Computed values

Calculations on BP<sub>3</sub>N<sub>6</sub> (Cc) (no spin) with DFT (PBE) yield a calculated direct gap E<sub>g</sub>^dir of 3.45 eV.
With hybrid DFT (HSE06), we obtain for TlBr (thallium bromide) (R-3) a calculated direct gap E<sub>g</sub>^dir of 2.94 eV. When TlBr (Pm-3m) is measured, the smallest direct gap is 3.05 eV (optical).
Calculations on MgAl<sub>2</sub>H<sub>8</sub> (magnesium alanate) (C2/m) with hybrid DFT (HSE06) yield a calculated direct gap E<sub>g</sub>^dir of 4.46 eV.
Calculations on TlFeBr<sub>3</sub> (thallium iron bromide) (Pnma) with r²SCAN+U+rVV10 yield a calculated direct gap E<sub>g</sub>^dir of 2.95 eV.
With hybrid DFT (HSE06), we obtain for ZnGeF<sub>6</sub> (zinc hexafluorogermanate) (R3) a calculated direct gap E<sub>g</sub>^dir of 7.31 eV, a mass per unit volume of 4.41 g/cm3 and a decomposition energy ΔE<sub>d</sub> (compound minus competing phases) of 16 meV atom⁻¹.
With r²SCAN+U, we obtain for Hg4CoI10 (I-4) a calculated direct gap E<sub>g</sub>^dir of 2.33 eV.
With hybrid DFT (HSE06), we obtain for Cs<sub>2</sub>Ba<sub>4</sub>I<sub>9</sub> (cesium barium iodide) (P-1) a calculated direct gap E<sub>g</sub>^dir of 0.43 eV.
Calculations on BaSrNiPoO<sub>6</sub> (I-4) with r²SCAN+U yield a calculated direct gap E<sub>g</sub>^dir of 0.51 eV.